When Zr<sub>3</sub>V<sub>2</sub>C<sub>3</sub>N<sub>2</sub> [I4/mmm, No. 139] is calculated with DFT (r2SCAN), the heat of formation is -1.12 eV/atom.

When CaMg<sub>5</sub>As<sub>4</sub> [P-3m1, No. 164] is calculated with HSEsol, the m<sub>e</sub>* is 0.33 m₀.

When MnFe<sub>4</sub>Co<sub>4</sub>Ni [P4mm, No. 99] (uniaxial strain ε = +1.5% along [110]) is calculated with DFT (PBEsol), the net magnetic moment μ is 1.46 μB/atom.

When Pb<sub>4</sub>SSe<sub>2</sub>Te [I-4m2, No. 119] is calculated with WC (remark: doubtful: it includes the strain energy of another functional's geometry), the heat of formation is -0.45 eV/atom.

When FrAgCu<sub>2</sub>S<sub>2</sub> [C2/c, No. 15] (C2/c ordering) is calculated with PET-MAD-S 1.6 (machine-learned potential) (remark: doubtful: it relaxed to a cell whose proportions differ from the given one's by over 8%), the mean atomic volume is 29.9 Å^3/atom.

When Sc<sub>6</sub>ZrTi [Pmm2, No. 25] is calculated with SOGGA11 (remark: doubtful: it includes the strain energy of another functional's geometry), the heat of formation is 0.05 eV/atom.

When HgGaCl<sub>4</sub> [P-1, No. 2] is calculated with r²SCAN+D3(BJ), the mean atomic volume is 26.8 Å^3/atom.

When Mn<sub>3</sub>Co<sub>4</sub>Sn<sub>2</sub> [P-3m1, No. 164] is calculated with DFT (PBEsol), the mean atomic volume is 12.8 Å^3/atom.

We ran DFT-LDA on SiH<sub>3</sub>Cl [Cmc2<sub>1</sub>, No. 36] and found that its calculated E<sub>g</sub> is 5.06 eV.

We ran HSE06+D3 on Ga7AlSe5S3 [P3m1] (+6.75% shear strain between [1-100] and [11-20]) and found that its calculated minimum vertical band gap is 2.236 eV, its total energy per atom referenced to zero strain is 13.80 meV/atom and its τ is 2.668 GPa.

When FeB-type TiSi [Pnma, No. 62] is calculated with DFT (r2SCAN), the a-axis lattice constant is 6.502 Å, the unit cell dimension b is 3.635 Å, the unit-cell edge length c is 4.988 Å, the density ρ is 4.279 g/cm3, the average nearest-neighbor distance is 2.476 Å and the min. Ti–1NN distance is 2.562 Å. In the lab, it shows a = 6.55, b = 3.64, c = 4.99 Å (published cell of synthetic TiSi, on the paper's own axes) and a density of 4.21 g/cm³ (X-ray).

When Rb<sub>2</sub>K<sub>2</sub>ZnP<sub>2</sub> [R-3m, No. 166] (uniaxial strain ε = +2.4% along [1-100]) is calculated with hybrid DFT (HSE06), the unit-cell edge length c is 26.04 Å, the density ρ is 2.398 g/cm3, the average nearest-neighbor distance is 2.861 Å, the min. Zn–1NN distance is 2.216 Å, the maximum first-shell Zn–neighbour separation r<sub>max</sub> is 2.216 Å and the average transverse strain is -0.535 %.

We ran DFT (PBEsol) on NaLiRaSnS<sub>4</sub> [I-4, No. 82] (lattice fixed to that of NaLiRaSnSe<sub>4</sub>) and found that its calculated E<sub>g</sub> is 2.20 eV.

We ran DFT (PBEsol) on BaZrSe3 [I4/mcm] (remark: doubtful: two programs disagree under PBEsol) and found that its θ<sub>D</sub> from elastic constants is 247.8 K.

When Sb2SeO6 [Ccce] is calculated with hybrid DFT (HSE06), the calculated E<sub>g</sub> is 2.70 eV.

When C2H12Ga2N2 [P21/c] (at 8 GPa) is calculated with PET-OMat-S+D3(BJ) (machine-learned potential) (remark: without LO-TO splitting), the highest Γ-point phonon frequency is 3282 1/cm.